Calculated properties

| Formula | Symmetry | System | Theory | Remark | Result | observed |
|---|---|---|---|---|---|---|
| HfPtS4 | C2/m | - | rVV10 | - | volume per atom 21 Å^3/atom | - |
| ordered Al0.5Ga0.5P0.5As0.25Sb0.25 | Cm | - | GGA-PBEsol | - | calculated band-gap energy 0.5 eV | - |
| WTiHf2O8 | Pmmm | uniaxial [100] strain of +2.4% | GGA-PBEsol | - | maximum distance from O to its first-shell neighbors 2.081 Å; strain averaged over the two transverse directions -0.776 % | - |
| ordered Sn0.125Si0.875C | Pm | under +2.25% shear between [010] and [001] | GGA-PBEsol | - | calculated smallest valence-to-conduction band gap at the same k-point 1.473 eV | - |
| ordered Al1.5Ga0.5O3 | R3 | - | HSE06@PBE | - | calculated smallest valence-to-conduction band gap at the same k-point 6.384 eV | Al1.5Ga0.5O3 (alloy, R-3c): band gap = 7.88 eV (film, XPS energy-loss onset) |
| InBAl2N4 | P-42m | - | r²SCAN | - | volume per atom 10 Å^3/atom | - |
| ordered In0.5Ga0.5AlO3 | R3 | - | LDA | - | lowest Γ-point phonon frequency excluding acoustic modes (imaginary reported as negative) 163.8 cm⁻¹ | - |
| PtCoGeSi | Pm | - | GGA-PBE | - | ρ 10.26 g/cc; avg. NN distance rNN 2.384 Å; unit-cell parameter a 5.367 Å; unit-cell edge length b 3.528 Å; unit-cell parameter c 6.062 Å; conventional unit-cell parameter β 90.63 deg | - |
| HfZrSi4 | F222 | - | LDA | doubtful: it includes the strain energy of another functional's geometry | formation energy from the elements -0.6 eV per atom | - |
| TiAl2PbO6 | P4/mmm | - | SevenNet-0+D3(BJ) (machine-learned potential) | - | lowest Γ-point phonon frequency excluding acoustic modes (imaginary reported as negative) -361.1 cm⁻¹ | - |
| InN (indium(III) nitride) | - | - | PBE+D3(BJ) | doubtful | elastic stiffness coefficient c44 45.66 GPa; ν (Hill average) 0.316; hardness (Vickers, empirical estimate) 7.826 GPa; longitudinal wave speed cL in a polycrystal 5.371 km s⁻¹; transverse sound velocity vt of the polycrystalline aggregate 2.785 km s⁻¹; Debye temperature ΘD from the average sound velocity 368.2 K | Vickers hardness = 11.2 GPa, Debye temperature = 660 K (calorimetric, fit over narrow temperature range, heat capacity Debye fit); InN (P63mc): C44 = 55 GPa (film, grazing-incidence inelastic x-ray scattering) |
| NbWMo2S8 | Pmm2 | +4.5% shear strain between [100] and [001] | LDA | - | calculated band-gap energy 0.0 eV | - |
| VHf2AlO8 | I-4 | +2.4% equibiaxial strain in (001) | PET-OMat-S (machine-learned potential) | - | E(ε) − E(0) 15.90 meV per atom; half-trace of the in-plane stress tensor (compression negative) 9.774 GPa | - |
| CdPbS2 | I4/mcm | - | GGA-PBE | - | ρ 6.864 g/cc; avg. NN distance rNN 2.746 Å; unit-cell parameter a 7.329 Å; unit-cell parameter c 6.913 Å; mean bond length between the Cd site and its 4 nearest neighbours 2.601 Å | - |
| CuBiSeO | P4/nmm | -2% equibiaxial strain in (110) | vdW-DF | - | E(ε) − E(0) 5.653 meV per atom; half-trace of the in-plane stress tensor (compression negative) -2.455 GPa | - |
| Sn2VMoSe8 | Pm | - | LDA | - | average DOS within approximately ±0.4 eV of the Fermi level 0.417 states/eV per atom | - |
| Co3PdGe2Si2 | Pm | - | rev-vdW-DF2 | doubtful: it includes the strain energy of another functional's geometry | formation energy from the elements -0.4 eV per atom | - |
| palmierite-type Nb2Ba3O8 | R-3m | - | r²SCAN | - | calculated band-gap energy 5.3 eV | - |
| Ga2MgP2 | R-3m | - | WC | - | average DOS within approximately ±0.2 eV of the Fermi level 0.077 states/eV per atom | - |
| 2H delafossite copper gallium oxide | - | +1% equibiaxial strain in (11-20) | GGA-PBE | - | calculated smallest valence-to-conduction band gap at the same k-point 1.790 eV | CuGaO2 (Pna21): optical gap = 1.47 eV (at an unstated temperature, by diffuse reflectance, on a powder) |
| AlGaZn | R-3m | - | GGA-PBEsol | - | volume per atom 18 Å^3/atom | - |
| Ti2ZrPb3O9 | P4mm | +2.25% equibiaxial strain in (001) | PBE+U | - | electron band mass 1.03 m_e | - |
| NaSb | P21/c | -1.6% biaxial strain in the (100) plane | r²SCAN | - | unit-cell parameter a 6.822 Å; unit-cell edge length b 6.235 Å; unit-cell parameter c 12.28 Å; ρ 4.121 g/cc; avg. NN distance rNN 3.027 Å; shortest Na nearest-neighbour distance 3.194 Å | NaSb (P21/c): a = 6.8, b = 6.34, c = 12.48 Å (experimental cell quoted from Crystal Structures 1, on the paper's own axes); unstrained NaSb (P21/c): density = 4.03 g/cm³ (X-ray) |
| SnTiSe | P3m1 | - | r²SCAN | - | average DOS within approximately ±0.2 eV of the Fermi level 0.559 states/eV per atom; average vF 4.452 10⁵ m/s | - |